First-principles data

- MgZn2P2 (space group P-3m1): HSE06, on the structure from r2SCAN high-frequency dielectric constant (HSE06) 10.13
- Ruddlesden-Popper Sr₂TiO₄ (space group I4/mmm): HSE06, on the structure from r2SCAN high-frequency dielectric constant (HSE06) 4.21; vs measured: electronic permittivity 4.5 (powder, infrared reflectivity fit)